Computed values

According to LAK, cubic CsPbBr3 [Pm-3m] has a calculated band gap of 2.42 eV. According to HSE06@PBE, perovskite-type RbNbO3 [Amm2] has a calculated band gap of 4.02 eV. At the GW (G0W0@PBE) level, AgCu3O2 [R-3m] shows a calculated band gap of 1.39 eV. According to MS2, NaCaIn3P4 [P-43m] (on the lattice of NaSrIn3P4) has a calculated band gap of 0.61 eV. According to GGA-PBE, TiGeO4 [Cmmm] (on the lattice of SnGeO4) has a calculated band gap of 0.95 eV. At the HSE06@PBE level, ZrGe3O8 [C222] (+0.5% biaxial strain in the (001) plane) shows a calculated band gap of 3.86 eV. As measured, AlP (F-43m) has a band gap of 2.42 eV (cubic). According to LDA, zinc-blende AlP [F-43m] has a calculated band gap of 1.42 eV. When unstrained LaScO3 (Pnma) is measured, the band gap is 6.0 eV (onset of optical conductivity). At the RPBE level, LaScO3 [P3m1] (on the lattice of LaYO3) shows a calculated band gap of 3.37 eV. At the GGA-PBE level, Ir5CoAl6 [Cmmm] (+2% uniaxial strain along [100]) shows a calculated band gap of 0.00 eV. According to LDA, Mg6SeTe5 [Cmmm] (+2.4% biaxial strain in the (001) plane) has a calculated band gap of 0.20 eV. At the GGA-PBEsol level, WNb2VO8 [Pm] shows a calculated band gap of 0.00 eV. According to B3LYP, Sc2Ge2Te5 [P-3m1] (-2% biaxial strain in the (0001) plane) has a calculated band gap of 1.40 eV. According to GGA-PBEsol, SnSi5 [P3m1] (-2.4% biaxial strain in the (0001) plane) has a calculated band gap of 0.00 eV. At the SCAN level, Sr3ZrSn2O9 [Cmmm] (+2% biaxial strain in the (010) plane, other dimensions held) shows a calculated band gap of 2.84 eV. According to GGA-PBEsol, NiPd [P4/nmm] has a calculated band gap of 0.00 eV. Experiment gives unstrained SiO2 (amorphous, fused silica) a band gap of 9.0 eV (298 K). According to GGA-PBE, SiO2 [P6222] (-3% biaxial strain in the (0001) plane) has a calculated band gap of 5.64 eV. At the LDA level, Ge2SiC [P3m1] (-1.5% biaxial strain in the (0001) plane) shows a calculated band gap of 0.00 eV. According to r²SCAN, SnCO4 [C2/m] has a calculated band gap of 1.98 eV. In the lab, unstrained Li2SrGeS4 (I-42m) shows a band gap of 3.75 eV (powder, optical absorption edge). According to GW (G0W0@PBE), Li2SrGeS4 [I-42m] (+1.6% biaxial strain in the (001) plane) has a calculated band gap of 3.68 eV. At the GW (G0W0@PBE) level, wurtzite SnC shows a calculated band gap of 1.53 eV. According to GGA-PBE, Ba2SrTi3O9 [P-3m1] (-3% uniaxial strain along [11-20]) has a calculated band gap of 1.64 eV. According to GGA-PBE, Li3In [Fm-3m] (on the lattice of Li3Hg) has a calculated band gap of 0.00 eV. At the GGA-PBEsol level, Mo9PtNiCu [P4mm] (+1.6% biaxial strain in the (001) plane) shows a calculated band gap of 0.00 eV. According to HSE06@PBE, GaBP2 [P3m1] (-1% biaxial strain in the (0001) plane) has a calculated band gap of 0.89 eV. In experiments on AgGaS2 (I-42d), the band gap is 2.73 eV (direct). At the LDA level, chalcopyrite AgGaS2 [I-42d] shows a calculated band gap of 1.08 eV. At the WC level, RuIr [P-6m2] (-0.5% biaxial strain in the (10-10) plane) shows a calculated band gap of 0.00 eV. At the HSE level, MnCdCu4Si2Se8 [Pm] shows a calculated band gap of 1.75 eV. In the lab, GaSb (P63mc) shows a band gap of 0.84 eV (nanostructure, monochromated valence EELS onset). According to HSE06@PBE, wurtzite GaSb has a calculated band gap of 0.67 eV. According to GGA-PBEsol, CoNi4Al5 [P4/mmm] (+1% uniaxial strain along [100], other dimensions held) has a calculated band gap of 0.00 eV. According to HSE03, GaAlNAs [P3m1] (on the lattice of GaAlNP) has a calculated band gap of 0.00 eV. According to GGA-PBE, CdZn2O3 [P3m1] (-1% biaxial strain in the (0001) plane) (remark: doubtful: the gap is so narrow that the bands may be crossed or inverted) has a calculated band gap of 0.02 eV. According to r²SCAN, ordered Hf0.5Ti0.5WSi4 [Amm2] (on the lattice of HfZr2TiSi8) has a calculated band gap of 0.00 eV.